With r2SCAN-L, we obtain for Eu2H3Br (P-3m1) a highest spin moment of any atom of 6.611 Bohr magnetons.

Calculations on a hafnium atom occupying a scandium lattice site (Hf(Sc)) (14-fold site) in Ga2InRuSc4 (No. 166) (1 of 16 replaced) with r2SCAN+SOC yield a mean density of states in a window of roughly ±0.4 eV centred on EF of 0.429 states/eV per atom.

With optPBE-vdW, we obtain for a germanium atom occupying a carbon lattice site (Ge(C)) in chromium gallium carbide MAX phase (1 of 8 replaced) a mean density of states in a window of roughly ±0.4 eV centred on EF of 0.966 states/eV per atom, a spin polarisation in the vicinity of the Fermi level of 0.21 %, a total magnetic moment per cell of 1.433 Bohr magnetons and a highest spin moment of any atom of 1.454 Bohr magnetons.

With r2SCAN+SOC, we obtain for SnTi3C (No. 127) a volume of 15 Å³/atom.

With HSE06, we obtain for a neutral missing calcium atom (v(Ca)) in Pd2LaCaAs2 (No. 164) (24-atom supercell, referenced to the pure elements) (remark: doubtful: it includes the strain energy of another functional's geometry) an E_f of 4.4 eV.

With MACE-MPA-0 (machine-learned potential), we obtain for Sc8SeS5 (No. 71) a transverse acoustic velocity vT in polycrystalline form of 3.536 km/s and a ΘD (elastic) of 435.2 K.

Calculations on an indium atom occupying a titanium lattice site (In(Ti)) in karrooite (magnesium dititanate) (1 of 12 replaced) with optPBE-vdW yield a total magnetic moment per cell of 0.999 Bohr magnetons and a highest spin moment of any atom of 0.433 Bohr magnetons.

With sX-LDA, we obtain for Be6SeS5 (No. 157) a theoretical Eg of 4.1 eV.

In the lab, BiSCl (Pnma) shows a band gap of 1.89 eV (experimental value quoted from Springer Materials). With rev-vdW-DF2, we obtain for demicheleite-(Cl) (bismuth thiochloride) a theoretical widest DOS gap near the Fermi level EF of 1.765 eV and a theoretical energy gap between occupied and unoccupied states of 1.765 eV.

With rSCAN, we obtain for Pd6YSb (No. 123) a mean density of states in a window of roughly ±0.4 eV centred on EF of 0.434 states/eV per atom.

With HSE03, we obtain for a barium atom occupying a gadolinium lattice site (Ba(Gd)) (site 2 of 3) in Gd3SbO3 (No. 12) (16.7% Ba substitution) (remark: not the ground state) a total magnetic moment per cell of 34.8 Bohr magnetons and a highest spin moment of any atom of 6.927 Bohr magnetons.

With PET-MAD-S 1.6 (machine-learned potential), we obtain for the (010) surface of SrBaGe2 (No. 26) (t_film = 18.8 Å) an E_surf of 0.7 J m⁻².

Measurements on undoped GeS2 (phase not stated) find a band gap of 3.4 eV. With HSE06+D3(BJ), we obtain for a bismuth atom occupying a sulfur lattice site (Bi(S)) in germanium disulphide (No. 137) (1 of 16 replaced) (remark: doubtful: a missing or small moment may come from starting with too little spin, or none) a theoretical widest DOS gap near the Fermi level EF of 0.486 eV, a theoretical energy gap between occupied and unoccupied states of 0.000 eV, a total magnetic moment per cell of 0.000 Bohr magnetons and a highest spin moment of any atom of 0.000 Bohr magnetons.

Calculations on HfNiGe (F-43m) with PBEsol yield a minimum optical phonon frequency ω_min at the Γ point (imaginary modes negative) of 198.8 cm-1.

Calculations on a lanthanum atom occupying a strontium lattice site (La(Sr)) in Ca4Sr4Ba5 (No. 2) (1 of 8 replaced) with optB88-vdW (remark: doubtful: it includes the strain energy of another functional's geometry) yield a substitutional energy of 0.5 eV.

Calculations on Ir substituting for V in B-V2O5 (C2/c) (1 in 8) with r2SCAN yield a total magnetic moment per cell of 2 Bohr magnetons and a highest spin moment of any atom of 0.776 Bohr magnetons.